formula, space group, system, functional, remark, result, measured
CSc6, "P-31m, trigonal", -, DFT (PBEsol), -, ΔEf -0.14 eV/atom, -
BaSrTl4Se4, P2/m, -, MACE-MPA-0 (machine-learned potential), doubtful: it includes the strain energy of another functional's geometry, ΔEf -1.03 eV/atom, -
Te2Zr, "R-3m, rhombohedral", -, vdW-DF-C09, -, cell volume per atom 29.8 Å³/atom, -
CsHgN3O6, R3, "-4.5% biaxial strain in the (0001) plane, other dimensions held", TASK, -, electron effective mass 0.49 mₑ, -
AlGa3O6, "R3, rhombohedral", (0001) in-plane biaxial strain of +3%, DFT-LDA, -, harmonic average of the effective mass of holes over crystal directions 1.588 mₑ, -
FeIr4Mg3, "P4/mmm, tetragonal", -, hybrid DFT (HSE06), -, cell volume per atom 14.3 Å³/atom, -
Hf3Ta3GeSi2, P-62m, -, DFT-LDA, -, density of states N(E) averaged over approximately EF ± 0.2 eV 0.897 states/eV per atom, -
wurtzite CdTe, P63mc, -, DFT (r2SCAN), -, cell volume per atom 35.3 Å³/atom, CdTe (F-43m): volume 34.01 Å³/atom (diffraction)
CoCu, "Pm-3m, cubic", -, WC, -, net spin moment 0.73 μB/atom, -
C7H4Cl2O, "P2_1, monoclinic", (001) in-plane biaxial strain of -3%, rVV10, -, calculated direct band gap 2.438 eV, -
La2SSb2Sc4, "Cm, monoclinic", -, MACE-MPA-0 (machine-learned potential), -, min. optical phonon freq. at Γ (imag. as negative) 57.91 1/cm, -
O8SnV3, "P2, monoclinic", -, DFT (PBEsol), doubtful: two programs disagree under PBEsol, imaginary refractive index (193 nm) 1.416, -
NiSe6V2, "C2/m, monoclinic", -, rVV10, -, density of states N(E) averaged over approximately EF ± 0.2 eV 0.339 states/eV per atom, -
Al2N4SnZn, "Pm, monoclinic", "+2% (001) biaxial strain, out-of-plane dimension fixed", HSE06@PBE, -, calculated direct band gap 2.021 eV, -
rhombohedral Se, R-3, at 3 GPa, DFT-LDA, -, calculated electronic band gap 0.93 eV, "Se (rhombohedral (Se6 rings), R-3) at ambient pressure: band gap 1.9 eV"
Mg4NiO5, "C2/m, monoclinic", parallel magnetic moments, hybrid DFT (HSE06), -, net spin moment 0.20 μB/atom, -
BaO7Ti2Zr, "C2, monoclinic", -, DFT (r2SCAN), doubtful: two programs disagree under PBEsol, electron effective mass 2.12 mₑ, -
Co4Ni2Pd5Pt, "P1, triclinic", "P1-ordered, unlike-pair fraction 35%", EAM (force field), -, cell volume per atom 13.1 Å³/atom, -
C8H26Al2N4, P-1, at 3 GPa, HSE06+D3, -, longest H–neighbour distance in the first coordination sphere 1.579 angstrom; relative change in volume ΔV/V0 -15.41 %, -
Ga2SbY, "P4/mmm, tetragonal", -, TM, doubtful, mean Fermi speed 6.971 10⁵ m/s, -
Ga8P7Sb, I-42m, -, M06, -, calculated electronic band gap 2.29 eV, -
AsLi2Ni3, "R-3m, rhombohedral", -, DFT (r2SCAN), -, ΔEf -0.32 eV/atom, -
Na2Se3Si, "Cmc2_1, orthorhombic", (001) in-plane biaxial strain of +0.5%, PET-OMat-S+D3(BJ) (machine-learned potential), -, cell volume per atom 27.2 Å³/atom, -
C2NiO6Pb, "R-3m, rhombohedral", -, LAK, doubtful, electron effective mass 1.89 mₑ, -